Task: estimate the HSE06 result for Cd6S3Se2Te (P3m1).
Answer: calculated bandgap energy 0.76 eV

Q: What does r²SCAN+D3(BJ) give for Zn5S3Se2 (I-4m2)?
A: The calculated bandgap energy is 2.23 eV.

Task: estimate the HSEsol result for Ti4Zn (I4/mmm) (-1.2% isotropic strain within the (100) plane).
Answer: calculated bandgap energy 0.00 eV

Task: estimate the DD-RSH-CAM result for Ca3MoO6 (C2/m).
Answer: calculated bandgap energy 4.83 eV

Experiment gives unstrained PtS2 (P-3m1) a band gap of 0.95 eV (layer-type structure).
Task: estimate the HSE06+D3 result for 1T-PtS2 (P-3m1) (-3% isotropic strain within the (10-10) plane).
Answer: calculated bandgap energy 1.10 eV

In experiments on unstrained TeO3 (R-3c), the band gap is 3.1 eV (reanalysis of a published diffuse reflectance spectrum).
Q: What does HSE06 give for TeO3 (R-3c) (-3% isotropic strain within the (0001) plane)?
A: The calculated bandgap energy is 3.13 eV.

Q: What does HSE06 give for Rh10SnPb (C2/m) (uniaxial strain ∥ [100]: +1%)?
A: The calculated bandgap energy is 0.00 eV.

Experimentally, unstrained CaIn2O4 (orthorhombic, Pnma) has a band gap of 3.88 eV (powder, diffuse reflectance).
Task: estimate the TASK result for CaIn2O4 (Fd-3m) ((001) plane strained biaxially by -3.6%, remaining dimensions unchanged).
Answer: calculated bandgap energy 4.24 eV

Q: What does HSE06 give for Ga4PNSb2 (Amm2)?
A: The calculated bandgap energy is 0.00 eV.

Q: What does LDA give for KPtO6I (P312) (+0.75% isotropic strain within the (11-20) plane)?
A: The calculated bandgap energy is 1.13 eV.

Task: estimate the HLE17 result for TiSiC2 (P-4m2).
Answer: calculated bandgap energy 0.87 eV

Task: estimate the HSE06 result for Ta2NbRu (P4/mmm) (-1.5% isotropic strain within the (100) plane).
Answer: calculated bandgap energy 0.00 eV

Task: estimate the GW (G0W0 from PBEsol) result for ZrRuTe (F-43m).
Answer: calculated bandgap energy 1.18 eV

Task: estimate the PBEsol result for BAl2N3 (Imm2).
Answer: calculated bandgap energy 2.88 eV

Task: estimate the HSE06 result for ordered Hf0.5Ti0.5NiGe (R3m).
Answer: calculated bandgap energy 0.78 eV

Task: estimate the r²SCAN+D3(BJ)-ATM result for Ag2Rh5 (I4/mmm) (uniaxial strain ∥ [001]: +3%).
Answer: calculated bandgap energy 0.00 eV

Q: What does r²SCAN give for ordered In0.6Al0.4Sb0.6As0.4 (R3m) (pressure: 1.5 GPa)?
A: The calculated bandgap energy is 0.00 eV.

Task: estimate the HSE06 result for ordered Mg0.2Zn0.8S0.2Se0.8 (I-4m2) ([001] axis strained by +2%, remaining dimensions unchanged).
Answer: calculated bandgap energy 2.57 eV

Task: estimate the CAM-B3LYP result for Sr3Ag2Mg2P4 (P-3m1).
Answer: calculated bandgap energy 3.41 eV

Task: estimate the LDA result for ordered In0.2Sc0.2Al0.6N (R3m) (uniaxial strain ∥ [0001]: -2.4%).
Answer: calculated bandgap energy 1.90 eV

Q: What does mTASK give for B4N2AsP (Pm)?
A: The calculated bandgap energy is 0.00 eV.

As measured, Al0.5In0.5P (alloy, F-43m) has a smallest direct gap of 2.69 eV (film, 5 K).
Task: estimate the evGW0@r²SCAN result for InAlP2 (R3m) (+3% biaxial strain in the (11-20) plane, other dimensions held).
Answer: calculated bandgap energy 1.85 eV

Task: estimate the GW (G0W0 from r²SCAN) result for ordered Ba0.5Sr0.5Al1.5Ga0.5O4 (P3).
Answer: calculated bandgap energy 6.50 eV

Q: What does r²SCAN give for LiScNiSi (F-43m) (+2.4% biaxial strain in the (001) plane)?
A: The calculated bandgap energy is 0.72 eV.